OFR2 predicts that Zn at the Fe position (site 2 of 2) in NiIr7Fe4 in P-3m1, trigonal (6.25% Zn doping) (remark: doubtful) has a density of states within about 0.4 eV of the Fermi energy of 1.011 states/eV per atom, a spin polarisation near the Fermi level of 2.94 %, a net magnetic moment of the simulation cell (spin only) of 37.42 μ_B and a maximum local spin moment of 2.609 μ_B.
DFT-PBEsol gives the GaAg3Au3(10-11) surface in P63/m, hexagonal (7.6 Å thick film) a workfunction of 4.71 eV.
DFT-PBEsol predicts that Ag2CuTi3S8 in R-3m, rhombohedral has a density of states within about 0.4 eV of the Fermi energy of 0.379 states/eV per atom, a G_VRH of 15.83 GPa, a Young's modulus (Voigt–Reuss–Hill average) of 44.84 GPa, a stiffness matrix element C11 of 125.5 GPa, a stiffness matrix element C12 of 68.79 GPa and a stiffness matrix element C13 of 70.43 GPa.
rev-vdW-DF2 gives HfY2P3 in I4/mmm, tetragonal a density of states within about 0.2 eV of the Fermi energy of 0.250 states/eV per atom.
HSE12 predicts that the AlYO3(001) surface in Pnma, orthorhombic (10.3 Å thick film) has a VBM depth below vacuum of 7.34 eV.
BEEF-vdW predicts that the Cu4Pd7Ti(10-10) surface in P-3m1, trigonal (11.1 Å thick film) (remark: doubtful: the cell's symmetry or starting geometry may have kept it from a lower structure) has a workfunction of 4.96 eV.
DFT-HSE06 predicts that NiK2Te2 in C2/m, monoclinic has a hole effective mass mh* harmonically averaged over directions of 0.469 m_0.
DFT-HSE06 predicts that Cs2Pb2STe2 in C2/m has an average volume per atom of 45.3 Å3/atom.
DFT-HSE06 gives the MoW2Ta3(010) surface in Cmmm, orthorhombic (13.6 Å thick film) (remark: doubtful: it includes the strain energy of another functional's geometry) a surface energy σ of 3.10 J/m2.
DFT-r2SCAN predicts that Ir at the Ru position in Heusler AlRu2Nb (1 out of 16) has a length of lattice vector a of 6.156 angstrom, a mean distance between the dopant and its 8 nearest neighbours of 2.683 angstrom and a change in average atomic volume of 0.027 %.
Experiment gives MgSO4 (Pnma) a volume of 11.35 Å³/atom (293 K, diffraction). MACE-MPA-0+D3(BJ) (machine-learned potential) gives MgSO4 in I41/amd an average volume per atom of 10.1 Å3/atom.
DFT-HSE06 predicts that Hg substituting for Al (next to 7 Al and 5 W) in W2MoAl8 in C2/m (1 in 24) has a substitution energy of 2.34 eV.
DFT-r2SCAN predicts that Hg at the Ga position (site 1 of 5) in Al2Ga5As5Sb2 in P1, triclinic (1 out of 10) (remark: doubtful) has a substitution energy of 1.46 eV.
DFT-r2SCAN gives Ga6LaCa2 in P6/mmm, hexagonal a stiffness matrix element C33 of 94.35 GPa, a stiffness matrix element C44 of 36.26 GPa, a Poisson's ratio (Voigt–Reuss–Hill average) of 0.190, a longitudinal sound velocity vl (polycrystalline) of 4.897 km/s, a polycrystalline transverse sound velocity of 3.030 km/s and an elastic Debye temperature θD of 348.3 K.
r2SCAN+rVV10 gives ordered PtSe1.5S0.5 in P-3m1, trigonal (remark: doubtful: it includes the strain energy of another functional's geometry) a formation energy referenced to the P-3m1 phases of PtSe2 and PtS2 of 4.231 meV per atom.
DFT-r2SCAN gives a neutral native P interstitial in ZrYP2 in R-3m, rhombohedral (28-atom simulation cell) a maximum host-atom displacement of 0.221 angstrom.
MACE-MPA-0 (machine-learned potential) predicts that the LuCa2SbO6(11-20) surface in R-3, rhombohedral (11.4 Å thick film) has a surface energy σ of 1.17 J/m2.
DFT (LDA) gives the MoAs2(110) surface in C2/m, monoclinic (12.1 Å thick film) a density of states within about 0.2 eV of the Fermi energy of 0.601 states/eV per atom.
DFT-r2SCAN gives Hf at the Zr position in Zr2FeAgF11 in C2/m, monoclinic (1 out of 4) a length of lattice vector a of 9.290 angstrom, a b of 6.897 angstrom, a c-axis length of 7.787 angstrom, a mean distance between the dopant and its 7 nearest neighbours of 2.058 angstrom and a change in average atomic volume of -0.313 %.
PET-OMat-S (machine-learned potential) gives Co3Fe2Si3 in Amm2, orthorhombic (remark: doubtful: the cell and its end members may not have kept one structure) a formation energy referenced to the Cmmm phases of Fe5Si3 and Co5Si3 of 16.91 meV per atom.
DFT-PBEsol gives Pb at the Bi position (next to 4 Se and 2 Te) in Bi3TeSe3 in P21/m, monoclinic (1 out of 12) a density of states within about 0.4 eV of the Fermi energy of 0.266 states/eV per atom.
DFT (LDA) gives the neutral Se vacancy (next to 2 Ge and 1 Sn) in a sheet of Ge6SnSe8 (30-atom simulation cell) a VBM depth below vacuum of 5.39 eV.
r2SCAN+rVV10 predicts that the SnSc3O(101) surface in P4/mbm, tetragonal (12.7 Å thick film) has a density of states within about 0.2 eV of the Fermi energy of 0.855 states/eV per atom.
BEEF-vdW predicts that a neutral H interstitial in Sn3PS4F3 in R3 (33-atom cell) has a net magnetic moment of the simulation cell (spin only) of 1 μ_B and a maximum local spin moment of 0.165 μ_B.
rev-vdW-DF2 gives an atomically thin sheet of CuClI in C2/m, monoclinic (2-layer-thick film) (remark: doubtful) a workfunction of 5.89 eV.
BEEF-vdW predicts that Hf substituting for Nb in Nb2IrRh in P4/mmm (1 in 16) has a density of states within about 0.4 eV of the Fermi energy of 0.852 states/eV per atom.
DFT-r2SCAN gives Y4CSn2 in I4/mmm, tetragonal a length of lattice vector a of 4.790 angstrom and a c-axis length of 15.94 angstrom.
DFT-HSE06 predicts that N at the Se position (site 1 of 6) in Cd2MgSe3 in P1, triclinic (1 out of 12) has a computed max. energy gap near EF of 1.873 eV and a computed HOMO-LUMO gap of 0.000 eV.
DFT-PBEsol gives the ZnHgBeS3(100) surface in Imm2, orthorhombic (5.6 Å thick film) an EA of 4.14 eV.
TM gives Al2RuSc3 in P4/mmm, tetragonal a density of states within about 0.4 eV of the Fermi energy of 0.383 states/eV per atom.
DFT-HSE06 predicts that Ag2SrSiSSe3 in P1, triclinic has a computed max. energy gap near EF of 1.177 eV and a computed HOMO-LUMO gap of 1.177 eV.
mBEEF predicts that MgTaVO6 in Cm has an average volume per atom of 11.8 Å3/atom.